Calculated properties

* HfMoCN [P3m1]: DFT (r2SCAN) unit-cell parameter a 2.991 Å, c-axis length 5.762 Å
* LiCrO₂ (lithium chromite) [C2/m]: DFT-PBE unit-cell parameter a 4.944 Å, unit-cell edge length b 2.940 Å, c-axis length 5.130 Å
* indium gallium aluminum phosphide (InGaAl₂P₄) [Pm]: DFT-PBE unit-cell parameter a 6.878 Å, unit-cell edge length b 3.968 Å, c-axis length 6.889 Å
* Bi₂Sb₄Te₉ [P3̄m1], As substituting for Te (AsTe) (site 5 of 5), As doping level: 11.1%: r2SCAN+D3(BJ) unit-cell parameter a 4.253 Å, c-axis length 30.55 Å, average distance from the dopant site to its 6 nearest neighbors 2.930 Å, change in cell volume per atom -4.611 %
* Zr2Fe [I4/mcm]: DFT (r2SCAN) unit-cell parameter a 6.226 Å, c-axis length 5.748 Å, theoretical density 7.104 g cm⁻³, nearest-neighbor distance averaged over all atoms 2.698 Å, shortest interatomic contact 2.698 Å [measured: a = 6.385, c = 5.596 Å (diffraction)]
* zinc-blende gallium(III) antimonide, Si substituting for Ga (SiGa), Si doping level: 6.25%: DFT-PBE unit-cell parameter a 6.226 Å, average distance from the dopant site to its 4 nearest neighbors 2.667 Å, change in cell volume per atom 0.531 %
* In2Ga3As5 [Cm], Pb substituting for In (site 2 of 2), 1 in 6: DFT (r2SCAN) unit-cell parameter a 7.212 Å, unit-cell edge length b 4.163 Å, c-axis length 17.14 Å, average distance from the dopant site to its 4 nearest neighbors 2.728 Å, change in cell volume per atom 1.892 %
* gallium aluminum phosphide (GaAl₂P₃) [Imm2]: DFT-PBEsol unit-cell parameter a 3.862 Å, unit-cell edge length b 11.59 Å, c-axis length 5.459 Å, theoretical density 2.946 g cm⁻³, nearest-neighbor distance averaged over all atoms 2.362 Å, shortest interatomic contact 2.360 Å